Simulation summary

Compound  Space group  Theory  B_0 [GPa]  expt.
In5Sn2Bi5  C2/m, no. 12  r2SCAN+rVV10  46  -
Zr4Ti3  P63/m, no. 176  r²SCAN  102  -
ZrNbSn  I4/mmm  r²SCAN  131  -
Hf4Bi3Te  P-6m2  r2SCAN+rVV10  91  -
YPd5Au2  I4/mmm, no. 139  r²SCAN  150  -
TlTb5Te4  I4/m  r2SCAN+rVV10  66  -
Sc5Hf3N8  R-3m  r2SCAN+rVV10  241  -
FeB4  Pnnm, no. 58  r²SCAN  283  bulk modulus = 252 GPa (orthorhombic Pnnm, 300 K, single crystal X-ray diffraction in diamond anvil cell)